Ti$_2$SiGe (space group C2/m); GGA-PBEsol; lattice parameter a 8.386 Å; cell parameter along the b axis 3.627 Å; c-axis length 4.382 Å; ρ$_{calc}$ 5.473 g/cc; mean nearest-neighbor separation 2.603 Å; β (conventional cell) 116.6 °
CrSe$_2$ (space group P-3m1), biaxially strained by -1.5% in the (0001) plane; rev-vdW-DF2; lattice parameter a 3.435 Å; c-axis length 5.724 Å; ρ$_{calc}$ 5.960 g/cc; mean nearest-neighbor separation 2.470 Å; minimum first-shell coordination distance d$_{min}$ of Se 2.470 Å; longest Se–neighbour distance in the first coordination sphere 2.470 Å; vs experimental value: unstrained CrSe2 (octahedral coordination, P-3m1): a = 3.399, c = 5.915 Å
CuAl$_3$ (space group C2/m); r²SCAN; lattice parameter a 9.045 Å; cell parameter along the b axis 2.770 Å; c-axis length 4.782 Å; ρ$_{calc}$ 4.085 g/cc; mean nearest-neighbor separation 2.658 Å; β (conventional cell) 101.4 °
orthorhombic PtGe, uniaxially strained by -1% along [010]; GGA-PBE; lattice parameter a 5.854 Å; cell parameter along the b axis 3.706 Å; c-axis length 6.207 Å; ρ$_{calc}$ 13.21 g/cc; mean nearest-neighbor separation 2.514 Å; minimum first-shell coordination distance d$_{min}$ of Pt 2.514 Å; vs experimental value: PtGe (Pnma): a = 5.75, b = 3.72, c = 6.11 Å (powder, X-ray diffraction, on the paper's own axes)
ScBi$_2$FeO$_6$ (space group R3); GGA-PBEsol (remark: not the ground state); lattice parameter a 5.641 Å; c-axis length 14.07 Å; ρ$_{calc}$ 7.899 g/cc; mean nearest-neighbor separation 2.055 Å; minimum first-shell coordination distance d$_{min}$ of Bi 2.282 Å; longest Bi–neighbour distance in the first coordination sphere 2.492 Å
AgAuNi$_4$Sn$_4$ (space group Pm), uniaxially strained by +2.4% along [010]; DFT-LDA; lattice parameter a 5.212 Å; cell parameter along the b axis 4.314 Å; c-axis length 7.231 Å; ρ$_{calc}$ 10.36 g/cc; mean nearest-neighbor separation 2.538 Å; minimum first-shell coordination distance d$_{min}$ of Ni 2.460 Å
CsNaNiO$_2$ (space group C2/m); PBE+U; lattice parameter a 12.28 Å; cell parameter along the b axis 3.481 Å; c-axis length 9.274 Å; β (conventional cell) 110.8 °
HfZrTiSe$_6$, atomically thin sheet; GGA-PBE; lattice parameter a 3.712 Å; cell parameter along the b axis 19.27 Å; mean nearest-neighbor separation 2.628 Å; thickness d from the bottommost to the topmost atom 3.219 Å; minimum first-shell coordination distance d$_{min}$ of Hf 2.659 Å; longest Hf–neighbour distance in the first coordination sphere 2.698 Å
MoCrB$_8$ (space group C2/m), at 9 GPa; GGA-PBE; lattice parameter a 7.399 Å; cell parameter along the b axis 2.872 Å; c-axis length 7.377 Å; ρ$_{calc}$ 5.021 g/cc; mean nearest-neighbor separation 1.816 Å; minimum first-shell coordination distance d$_{min}$ of Mo 2.159 Å
NiFe (space group R-3m), biaxially strained by +1.5% in the (0001) plane; GGA-PBEsol; lattice parameter a 2.506 Å; c-axis length 12.11 Å; ρ$_{calc}$ 8.662 g/cc; mean nearest-neighbor separation 2.484 Å; minimum first-shell coordination distance d$_{min}$ of Fe 2.484 Å; longest Fe–neighbour distance in the first coordination sphere 2.506 Å; vs experimental value: unstrained NiFe (tetrataenite, P4/mmm): density = 8.28 g/cm³
Ge$_2$SSe (space group R-3m); GGA-PBEsol; lattice parameter a 3.852 Å; c-axis length 18.85 Å; ρ$_{calc}$ 5.273 g/cc; mean nearest-neighbor separation 2.703 Å
Nb$_2$CP MAX phase; r²SCAN; lattice parameter a 3.305 Å; c-axis length 11.54 Å; ρ$_{calc}$ 6.962 g/cc; mean nearest-neighbor separation 2.315 Å; vs experimental value: a = 3.28, c = 11.5 Å, density = 7.09 g/cm³ (theoretical density from lattice parameters)
Ba$_2$MnHgS$_4$ (space group P4/mmm), FM ordering; GGA-PBE; lattice parameter a 4.725 Å; c-axis length 10.79 Å; ρ$_{calc}$ 4.539 g/cc; mean nearest-neighbor separation 2.581 Å
beta-InSe (space group P63/mmc), at 0.5 GPa; PBE+D3(BJ); lattice parameter a 4.003 Å; c-axis length 16.57 Å; ρ$_{calc}$ 5.600 g/cc; mean nearest-neighbor separation 2.648 Å; minimum first-shell coordination distance d$_{min}$ of Se 2.648 Å; longest Se–neighbour distance in the first coordination sphere 2.648 Å; vs experimental value: InSe (hexagonal, P63/mmc) at ambient pressure: density = 5.55 g/cm³; InSe (β, P63/mmc) at ambient pressure: a = 4, c = 16.62 Å (exfoliated flakes, X-ray diffraction)
Ag$_2$H$_2$PCl (space group Pm), biaxially strained by +0.5% in the (100) plane; PBE+D3(BJ); lattice parameter a 3.729 Å; cell parameter along the b axis 4.610 Å; c-axis length 6.245 Å; ρ$_{calc}$ 4.484 g/cc; mean nearest-neighbor separation 1.680 Å; minimum first-shell coordination distance d$_{min}$ of Cl 1.400 Å
Ga2PAs (space group P3m1), +1.5% biaxial strain in the (0001) plane; r²SCAN; lattice parameter a 3.989 Å; c-axis length 19.13 Å; ρ$_{calc}$ 4.636 g/cc; mean nearest-neighbor separation 2.400 Å; minimum first-shell coordination distance d$_{min}$ of Ga 2.361 Å; longest Ga–neighbour distance in the first coordination sphere 2.454 Å